| Compound | Symmetry | Case | Theory | Remark | Result | lab value |
|---|---|---|---|---|---|---|
| Dy₄MgSb₅ (dysprosium magnesium antimonide) | I4/m | - | DFT-r2SCAN | 4f moments left out | magnetization M 0.00 μ_B/atom | - |
| La₄Ni₃O₁₂ (lanthanum nickel oxide) | R3̄ | - | r2SCAN+U | the magnetic order is undecided | magnetization M 0.00 μ_B/atom | - |
| TaON (tantalum oxide nitride) | Pmn2₁ | - | DFT-r2SCAN | - | calculated direct gap E_g^dir 2.43 eV | TaON (C2/m): smallest direct gap = 2.59 eV (powder, optical) |
| Lu₂In₃ intermetallic | P4/m | - | DFT-r2SCAN | - | incompressibility 64 GPa | - |
| EuNbO₄ (europium orthoniobate) | C2/c | - | DFT-HSE06 | - | volume 12.7 A^3/atom | - |
| LuCd2NbO6 | R3 | - | r2SCANh | - | calculated direct gap E_g^dir 3.93 eV; calculated density 7.61 g/cm³; energy above the convex hull of competing phases 45 meV/atom | - |
| ZnIrF₇ (zinc iridium fluoride) | C2/m | - | DFT-PBE | - | formation enthalpy -1.73 eV atom⁻¹ | - |
| KRh₃B₂ (potassium rhodium boride) | P6/mmm | - | DFT-r2SCAN | - | volume 13.3 A^3/atom | - |
| α-molybdic oxide | Pnma | compare: structure | DFT (LDA) | - | volume V calculated within the local density approximation (LDA) 11.98 A^3/atom; formation energy in the local density approximation -2.182 eV atom⁻¹ | volume = 12.69 Å³/atom (diffraction), formation enthalpy = -176.5 kcal/mol (291 K) |
| CuF₃FeO | P2₁ | - | r2SCAN+rVV10 | - | maximum altermagnetic spin splitting 0.13 eV; average AM spin splitting 0.033 eV; stabilization energy of the best altermagnetic state over the best non-altermagnetic state 1.7 meV per magnetic atom | - |
| Ba4CaGaBi2 | I4/mcm | no spin | DFT-r2SCAN | - | volume 40.3 A^3/atom | - |
| KMnFeP2 | Cmme | - | r2SCAN+rVV10 | - | largest atomic magnetic moment 3.53 μ_B; μ_0M_s 0.00 T | - |